DFT results

MnAs2O6 [P-31m] by r²SCAN => volumetric mass density 5.308 g cm⁻³, average nearest-neighbour interatomic distance 1.878 Å, lattice parameter along the a axis 4.815 Å, unit-cell parameter c 4.686 Å, ⟨d⟩ from the As site to its 6 NNs 1.837 Å [measured: a = 4.796, c = 4.692 Å (neutron powder diffraction)]